Computed values

GaIn3NAs3 (Pmm2)
functional: r²SCAN
volume: 23 A^3/atom

Pb2ZrHfO6 (R3m)
functional: MACE-MPA-0 (machine-learned potential)
remark: without LO-TO splitting
highest Γ-point phonon frequency: 755 cm^-1

LaNdCl4, nanosheet
functional: GGA-PBEsol
mean density of states in a window of roughly ±0.2 eV centred on EF: 0.950 states/eV per atom
spin polarization P close to the Fermi level: 77.94 %
maximum spin magnetic moment on a single atom: 3.415 μB

SnCuLu (P63mc), (10-10) plane strained biaxially by +1.6%
functional: GGA-PBE
mean density of states in a window of roughly ±0.2 eV centred on EF: 0.152 states/eV per atom

NiCoSi4 (R-3m), (10-10) plane strained biaxially by +1%
functional: SevenNet-l3i5 (machine-learned potential)
volume: 13 A^3/atom

ordered Sn0.125Ge0.125Si0.75 (Cm), (010) plane strained biaxially by -0.8%
functional: PBE0@PBE
computed direct band gap: 1.828 eV

cubic perovskite lead titanate, initialized in Pm-3m symmetry
functional: GW (G0W0 from PBE)
computed energy band gap: 2.8 eV

zinc-blende InAs (F-43m)
functional: PET-OMat-S (machine-learned potential)
Voigt–Reuss–Hill shear modulus: 26.13 GPa
modulus of elasticity (Hill average): 66.56 GPa
C11: 72.17 GPa
C12: 37.38 GPa
C44: 34.33 GPa
Poisson's ratio (Voigt–Reuss–Hill average): 0.274
measured: shear modulus 28 GPa, Young's modulus 74 GPa, C11 83.3 GPa, C12 45.4 GPa (zincblende), C44 39.6 GPa (single crystal, 300 K), Poisson's ratio 0.28 (polycrystal)